First-principles data

GdMnSi [P4/nmm], -1% biaxial strain in the (100) plane / r²SCAN / calculated band gap: 0.00 eV
RbAu$_{2}$PSe$_{4}$ [I222], +1.5% biaxial strain in the (001) plane / GGA-PBEsol / mean electron mass: 0.77 m_e
TiCr$_{2}$AlC$_{2}$ [P6$_{3}$/mmc], -1% uniaxial strain along [0001] / HISS / calculated band gap: 0.00 eV
SrMg$_{2}$NiF$_{8}$ [P2/m] / r²SCAN / net moment: 0.17 μB/atom
NpMn2Si2 [P4/mmm] / PBEsol+SOC / density of states within about 0.4 eV of the Fermi level: 1.456 states/eV per atom / largest spin moment on one atom: 2.774 μB / largest orbital moment on one atom, in size: 3.092 μB
VSn$_{2}$O$_{6}$ [P4$_{2}$/mnm] / PET-OMat-S (machine-learned potential) (remark: not the ground state) / bulk modulus: 187 GPa
CMn2 [C2/m, no. 12], udud magnetic order / AM05 (remark: doubtful: it includes the strain energy of another functional's geometry) / energy relative to the parallel start: 47.13 meV per Mn atom
wurtzite HgTe [P6$_{3}$mc] / r²SCAN / volume: 35.6 Å³/atom; vs lab value: HgTe (F-43m): volume = 33.70 Å³/atom (diffraction)
SiC [P3m1] / DFT-LDA / mean electron mass: 0.35 m_e; vs lab value: SiC (phase not stated): electron mass = 0.6 m_e (mean value)
Ni3Sn-type Mn$_{3}$Sn / HSE / elastic constant C13: 46.57 GPa / elastic constant C33: 120.8 GPa / elastic constant C44: 56.16 GPa / largest spin moment on one atom: 4.293 μB / Poisson's ratio (Hill average): 0.229 / longitudinal speed of sound in a polycrystal: 4.287 km/s; vs lab value: C13 = 18.1 GPa (hexagonal kagome, antiferromagnetic, single crystal, 300 K, resonant ultrasound spectroscopy), C33 = 165.3 GPa (hexagonal kagome, antiferromagnetic, single crystal, 300 K, resonant ultrasound spectroscopy), C44 = 52 GPa (hexagonal kagome, antiferromagnetic, single crystal, 300 K, resonant ultrasound spectroscopy), ordered moment = 2.54 μB (single crystal, for Mn, single-crystal neutron diffraction at 300 K)
Bi4Se3 [R-3m], on the lattice of Bi4Te3 / GGA-PBEsol / calculated band gap: 0.00 eV
HfNbSe$_{2}$Te$_{2}$ [Cm] / DFT-LDA (remark: doubtful: it includes the strain energy of another functional's geometry) / energy of formation: -0.83 eV/atom
CuAu$_{5}$In$_{2}$ [Pmm2], +2% biaxial strain in the (010) plane / GGA-PBEsol (remark: doubtful: the k-mesh, or the interpolation on it, may be too coarse) / density of states within about 0.2 eV of the Fermi level: 0.301 states/eV per atom
Ta6GaSi [P-6m2] / HSE / calculated band gap: 0.00 eV
Ti2SiPTe2 [P-4m2] / HSE06+D3(BJ) / lowest optical phonon at the zone centre (negative if imaginary): 84.47 cm⁻¹
CePd2Al3In5 [Cm] / GGA-PBEsol (remark: doubtful) / density of states within about 0.4 eV of the Fermi level: 0.893 states/eV per atom
Ta$_{2}$FeSi$_{2}$ [P4/mbm], at 4 GPa / PBEsol+DMFT / calculated band gap: 0.00 eV
RbLiSnF$_{6}$ [P312] / BLYP / mean electron mass: 0.95 m_e
Ag$_{2}$NiAu [P4/mmm], at 4.5 GPa / PET-OMAD-S (machine-learned potential) / volume: 14.6 Å³/atom
BaMgAg$_{2}$V$_{2}$O$_{8}$ [P$\bar{3}$], -0.8% uniaxial strain along [0001] / HSE / calculated band gap: 4.40 eV
TaZn$_{8}$ [I4/mmm], on the lattice of TaAu8 / GGA-PBEsol / calculated band gap: 0.00 eV
TaMo [Fd$\bar{3}$m], on the lattice of WMo / r²SCAN (remark: doubtful) / mean Fermi velocity: 7.397 10⁵ m/s
TiNi$_{2}$Ga [P4/mmm], -1.6% biaxial strain in the (001) plane / optB86b-vdW / calculated band gap: 0.00 eV
NiCu6 [C2/m], +1.5% uniaxial strain along [010] / GFN1-xTB (tight binding) / volume: 13.7 Å³/atom